Computed values

LuRu5 in P6/mmm by PBE => mass density 11.29 g cm⁻³, average distance from each atom to its closest neighbor 2.662 Å, unit-cell parameter a 5.147 Å, c-axis length 4.362 Å, average first-shell bond length around the Ru site 2.617 Å
CoPt2Ni in Pmm2, no. 25 by PBE => mass density 15.59 g cm⁻³, average distance from each atom to its closest neighbor 2.543 Å, unit-cell parameter a 2.692 Å, b-axis length 3.745 Å, c-axis length 5.364 Å, average distance from the Pt site to its 12 nearest neighbors 2.700 Å
Mg2CdHg3O6 in P3m1 by PBE => mass density 9.174 g cm⁻³, average distance from each atom to its closest neighbor 2.299 Å, unit-cell parameter a 3.273 Å, c-axis length 16.75 Å, average distance from the Hg site to its 6 nearest neighbors 2.463 Å
TaWCu6 in P4/mmm, no. 123 by r2SCAN => mass density 11.64 g cm⁻³, average distance from each atom to its closest neighbor 2.580 Å, unit-cell parameter a 4.516 Å, c-axis length 5.222 Å, average distance from the Cu site to its 12 nearest neighbors 2.706 Å
ZnCNi3 in Pm-3m, +3% biaxial strain in the (001) plane by PBE => mass density 7.551 g cm⁻³, average distance from each atom to its closest neighbor 2.052 Å, minimum first-shell distance around Zn 2.681 Å, maximum distance from Zn to its first-shell neighbors 2.745 Å
indium monotelluride in Pnnm, no. 58 by PBEsol => mass density 6.768 g cm⁻³, average distance from each atom to its closest neighbor 2.851 Å, unit-cell parameter a 4.605 Å, b-axis length 11.70 Å, c-axis length 4.415 Å, average distance from the Te site to its 3 nearest neighbors 2.904 Å [observed: InTe (I4/mcm): density = 6.29 g/cm³ (298 K)]
aluminum tantalate in P2/c, no. 13 by PBEsol => mass density 7.477 g cm⁻³, average distance from each atom to its closest neighbor 1.901 Å, unit-cell parameter a 4.530 Å, b-axis length 5.457 Å, c-axis length 4.888 Å, ∠(a, c) of the conventional cell 91.40 deg [observed: AlTaO4 (alumotantite, Pbcn): density = 7.47 g/cm³]
Ge4WSnO8 in P2/m, no. 10 by PBEsol => mass density 6.299 g cm⁻³, average distance from each atom to its closest neighbor 1.963 Å, unit-cell parameter a 7.039 Å, b-axis length 2.990 Å, c-axis length 9.034 Å, ∠(a, c) of the conventional cell 90.49 deg
cubic PZO by r2SCAN => mass density 7.993 g cm⁻³, average distance from each atom to its closest neighbor 2.252 Å, unit-cell parameter a 4.160 Å, average distance from the Zr site to its 6 nearest neighbors 2.080 Å [observed: density = 7.9826 g/cm³ (cubic perovskite, 520 K, X-ray density from lattice constant), a = 4.16 Å (cubic perovskite, paraelectric, 523 K)]
cubic BTO, -2% biaxial strain in the (001) plane by PBE => mass density 6.051 g cm⁻³, average distance from each atom to its closest neighbor 2.154 Å, minimum first-shell distance around Ba 2.795 Å, maximum distance from Ba to its first-shell neighbors 2.846 Å, strain component in the direction normal to (001) 1.566 % [observed: unstrained BaTiO3 (cubic perovskite, Pm-3m): density = 6 g/cm³ (approximate)]
Ta5NbP6 in P-6, no. 174 by PBE => mass density 8.998 g cm⁻³, average distance from each atom to its closest neighbor 2.448 Å, unit-cell parameter a 6.193 Å, c-axis length 6.576 Å, average distance from the P site to its 5 nearest neighbors 2.504 Å
VSi in Amm2 by PBE => mass density 4.968 g cm⁻³, average distance from each atom to its closest neighbor 2.531 Å, unit-cell parameter a 3.882 Å, b-axis length 3.003 Å, c-axis length 4.532 Å, minimum nearest-neighbour distance for V 2.531 Å
nickel disilicide in Fm-3m, no. 225, +2.4% uniaxial strain along [001] by PBE => mass density 4.710 g cm⁻³, average distance from each atom to its closest neighbor 2.361 Å, minimum first-shell distance around Ni 2.361 Å, maximum distance from Ni to its first-shell neighbors 2.361 Å, mean ε_trans -0.964 % [observed: unstrained NiSi2 (cubic, Fm-3m): density = 4.8 g/cm³ (calculated from X-ray lattice constants)]
aluminum nitride in P63/mmc, no. 194 by PBE => mass density 3.952 g cm⁻³, average distance from each atom to its closest neighbor 2.051 Å, unit-cell parameter a 2.855 Å, c-axis length 4.881 Å, minimum nearest-neighbour distance for Al 2.051 Å [observed: AlN (phase not stated): density = 3.26 g/cm³ (298 K, hexagonal)]
1T-PtS2 in P-3m1 by rev-vdW-DF2 => mass density 7.913 g cm⁻³, average distance from each atom to its closest neighbor 2.404 Å, unit-cell parameter a 3.587 Å, c-axis length 4.882 Å, average distance from the S site to its 3 nearest neighbors 2.404 Å [observed: density = 7.66 g/cm³ (298 K), a = 3.55, c = 5.03 Å (CdI2 type (C6))]
GeSi5 in P2/m by PBE => mass density 2.820 g cm⁻³, average distance from each atom to its closest neighbor 2.374 Å, unit-cell parameter a 5.508 Å, b-axis length 3.898 Å, c-axis length 11.69 Å, ∠(a, c) of the conventional cell 90.02 deg
AgAs2 in Pa-3, no. 205 by PBE => mass density 6.730 g cm⁻³, average distance from each atom to its closest neighbor 2.517 Å, unit-cell parameter a 6.336 Å, minimum nearest-neighbour distance for Ag 2.656 Å
B2 CuPd by PBEsol => mass density 10.87 g cm⁻³, average distance from each atom to its closest neighbor 2.564 Å, unit-cell parameter a 2.961 Å, average distance from the Pd site to its 8 nearest neighbors 2.564 Å [observed: a = 2.995 Å (CsCl type (B2))]
Ba2ZrTiO6 in P4mm, no. 99 by PBEsol => mass density 6.224 g cm⁻³
Ca3BN3 in P4/mmm, no. 123 by PBEsol => mass density 2.876 g cm⁻³, average distance from each atom to its closest neighbor 1.893 Å, unit-cell parameter a 3.521 Å, c-axis length 8.061 Å, average first-shell bond length around the Ca site 2.501 Å [observed: a = 3.549, c = 8.214 Å (diffraction)]
Mn2Ni in P4/nmm, no. 129 by PBEsol => mass density 9.003 g cm⁻³, average distance from each atom to its closest neighbor 2.426 Å, unit-cell parameter a 2.435 Å, c-axis length 10.49 Å, average first-shell bond length around the Mn site 2.529 Å
NbSiC2 in P3m1, no. 156 by PBEsol => mass density 4.977 g cm⁻³, average distance from each atom to its closest neighbor 1.962 Å, unit-cell parameter a 3.196 Å, c-axis length 10.94 Å, average distance from the Nb site to its 4 nearest neighbors 2.062 Å
K2AgSbI6 in Fm-3m by r2SCAN => mass density 4.168 g cm⁻³, average distance from each atom to its closest neighbor 3.222 Å, unit-cell parameter a 11.95 Å, average distance from the I site to its 2 nearest neighbors 2.986 Å
BaGe2P2 in I4/mmm by PBEsol => mass density 4.957 g cm⁻³, average distance from each atom to its closest neighbor 2.706 Å, unit-cell parameter a 4.675 Å, c-axis length 10.56 Å, average distance from the Ge site to its 4 nearest neighbors 2.501 Å [observed: BaGe2P2 (P42mc): density = 4.6 g/cm³ (single crystal, measured density)]
InGa7P8 in P3m1 by LDA => mass density 4.361 g cm⁻³, average distance from each atom to its closest neighbor 2.350 Å, unit-cell parameter a 3.838 Å, c-axis length 25.39 Å, average distance from the P site to its 4 nearest neighbors 2.361 Å
V6SiAs in Pm-3, no. 200, -1.5% uniaxial strain along [001] by r2SCAN => mass density 6.588 g cm⁻³, average distance from each atom to its closest neighbor 2.375 Å, minimum first-shell distance around Si 2.591 Å, maximum distance from Si to its first-shell neighbors 2.623 Å, mean ε_trans 0.410 %
Sr2GeTe3 in P-3m1, no. 164 by PBEsol => mass density 5.350 g cm⁻³, average distance from each atom to its closest neighbor 3.175 Å, unit-cell parameter a 4.504 Å, c-axis length 22.28 Å, average distance from the Sr site to its 6 nearest neighbors 3.273 Å
SnSSe in P3m1, no. 156 by PBE+D3(BJ) => mass density 5.574 g cm⁻³, average distance from each atom to its closest neighbor 2.720 Å, unit-cell parameter a 3.730 Å, c-axis length 22.72 Å, average distance from the Sn site to its 6 nearest neighbors 2.736 Å
GeSc4Te7 in P-3m1, no. 164 by rev-vdW-DF2 => mass density 5.435 g cm⁻³, average distance from each atom to its closest neighbor 2.888 Å, unit-cell parameter a 4.128 Å, c-axis length 23.72 Å, average distance from the Sc site to its 6 nearest neighbors 2.942 Å
HfTi2VS8 in P2/m by PBEsol => mass density 4.394 g cm⁻³, average distance from each atom to its closest neighbor 2.380 Å, unit-cell parameter a 5.357 Å, b-axis length 3.365 Å, c-axis length 12.19 Å, ∠(a, c) of the conventional cell 90.33 deg
cadmium fluoride in P-3m1, no. 164 by PBE+D3(BJ) => mass density 6.109 g cm⁻³, average distance from each atom to its closest neighbor 2.312 Å, unit-cell parameter a 3.710 Å, c-axis length 10.29 Å, average distance from the F site to its 3 nearest neighbors 2.312 Å [observed: CdF2 (Fm-3m): density = 6.33 g/cm³ (298 K)]
NaAg4Cl5 in C2/m by PBE => mass density 4.722 g cm⁻³, average distance from each atom to its closest neighbor 2.797 Å, unit-cell parameter a 13.13 Å, b-axis length 4.002 Å, c-axis length 9.700 Å, ∠(a, c) of the conventional cell 119.3 deg